Formula & Space group & System & Method & Remark & Result & measured \\
\hline
V3O5 (trivanadium pentoxide) & P2/c, No. 13 & transition: Curie & HSE06 fit to orders & - & Curie-Weiss temperature from HSE06 energy mapping 60 K & Curie-Weiss temperature -97 K (magnetic susceptibility) \\
Cu2GeO5 & P21/m & - & DFT-r2SCAN & - & magnetization M 0.00 Bohr magnetons per atom & - \\
CuAgK4SiF12 & P2/m, No. 10 & - & r2SCAN+U+rVV10 & - & D_calc 3.52 g/cm3; energy relative to competing phases 26 meV/atom & - \\
Ti2NiLaCa3N6 & I4mm, No. 107 & - & DFT-r2SCAN & - & D_calc 4.34 g/cm3; energy relative to competing phases 33 meV/atom; atomisation energy per atom 5.46 eV/atom; density of states at the Fermi level 0.12 per eV per atom & - \\
TiTe (titanium monotelluride) & P4/nmm, No. 129 & - & DFT-r2SCAN & - & D_calc 6.20 g/cm3; energy relative to competing phases 51 meV/atom; atomisation energy per atom 4.25 eV/atom; density of states at the Fermi level 0.52 per eV per atom & - \\
NiHfGe & Pnma, No. 62 & - & DFT-r2SCAN & - & D_calc 11.33 g/cm3; energy relative to competing phases 37 meV/atom; atomisation energy per atom 5.73 eV/atom; density of states at the Fermi level 0.12 per eV per atom & - \\
CuFeO2 (cuprous ferrite) & Pca21, No. 29 & transition: Néel & HSE06 fit to orders & - & Curie-Weiss temperature from HSE06 energy mapping -965 K & - \\
In6B & Cm & - & DFT-r2SCAN & - & V/N 26.0 Å³ per atom & - \\
defect chalcopyrite cadmium thioaluminate & I-4, No. 82 & - & r2SCANh & - & V/N 22.7 Å³ per atom & volume 22.82 Å³/atom (diffraction) \\
BaAs2O6 & R3, No. 146 & - & DFT-r2SCAN & - & magnetization M 0.00 Bohr magnetons per atom & - \\
Zn5La4P & P2/m, No. 10 & - & DFT-r2SCAN & - & D_calc 6.18 g/cm3; energy relative to competing phases 38 meV/atom; atomisation energy per atom 3.28 eV/atom; density of states at the Fermi level 0.80 per eV per atom & - \\
SrSiB2O6 & P212121, No. 19 & - & DFT-r2SCAN & - & V/N 10.6 Å³ per atom & - \\
B3 beryllium selenide & - & - & DFT-r2SCAN & - & D_calc 4.25 g/cm3; energy relative to competing phases -939 meV/atom; atomisation energy per atom 4.10 eV/atom & density 4.315 g/cm³ (sphalerite), cohesive energy 725 kJ/mol (heats of formation) \\
Ni3Co3C & P31m, No. 157 & - & DFT-PBEsol & - & V/N 9.9 Å³ per atom & - \\
Mn2BaN2 & P21/m, No. 11 & - & DFT-r2SCAN & - & shear modulus of elasticity 34 GPa; Young's modulus 90 GPa & - \\
Fe3MnTi2 & R-3m, No. 166 & double counting: fixed, kelvin: 600 & r2SCAN+DMFT at 600 K with a fixed double counting, paramagnetic & - & Eg (DMFT, paramagnetic) 0.0 eV & - \\
Ta2Te5 & Pnma, No. 62 & - & r2SCAN+rVV10 & - & formation enthalpy -0.36 eV/atom & - \\
SnYNa & P4/nmm, No. 129 & - & DFT-r2SCAN & - & V/N 28.1 Å³ per atom & - \\
Ir2BaO5 & P-1, No. 2 & - & r2SCANh & the magnetic order is undecided & largest atom-resolved magnetic moment 0.75 μB; net magnetization 0.00 T & - \\
CuCaO2 & P6122, No. 178 & - & r2SCAN+U & - & V/N 13.4 Å³ per atom & - \\
LaBiFe2O6 & Pmn21 & - & DFT-r2SCAN & - & largest atom-resolved magnetic moment 3.73 μB; net magnetization 0.00 T; energy of the lowest non-ferromagnetic order relative to the ferromagnetic state -312 meV per magnetic atom & - \\
Ga2FeGe & P42nm, No. 102 & - & DFT-r2SCAN & - & D_calc 7.17 g/cm3; energy relative to competing phases 106 meV/atom; atomisation energy per atom 3.53 eV/atom & - \\
Ti4C & C2/m, No. 12 & - & DFT-r2SCAN & - & V/N 15.1 Å³ per atom & - \\
Ti3Cr2Ga3O & P63/mcm & - & DFT-r2SCAN & - & shear modulus of elasticity 111 GPa; Young's modulus 261 GPa & - \\
V2PdAu2 & C2/m & (31-1) surface & DFT-r2SCAN & - & specific surface energy 1.48 J/m2 & - \\
VCu2O3 & P21, No. 4 & - & r2SCAN+U & - & theoretical Eg 0.14 eV & - \\
InW2N5 & Cmcm & - & DFT-r2SCAN & - & V/N 12.9 Å³ per atom & - \\
GeIrO4 & Cmmm, No. 65 & - & DFT-r2SCAN & - & largest atom-resolved magnetic moment 0.32 μB; net magnetization 0.00 T; modulus of the electron spin polarization P(EF) 0.00 %; energy of the lowest non-ferromagnetic order relative to the ferromagnetic state -13 meV per magnetic atom & - \\
SrP & P-62m & - & the RPA on formation and cohesion (on r2SCAN's orbitals) & - & cohesive energy in the random-phase approximation 3.65 eV/atom; RPA-calculated E_form -1.21 eV/atom & - \\
Sr2AlGeRu2O10 & P2/c & - & DFT-r2SCAN & - & shear modulus of elasticity 46 GPa; Young's modulus 124 GPa & - \\
MoFeCsO5 & Pnma, No. 62 & - & r2SCAN+U & - & theoretical Eg 3.16 eV & - \\
Mn2SnGe & P-1 & - & DFT-r2SCAN & - & formation enthalpy -0.07 eV/atom & - \\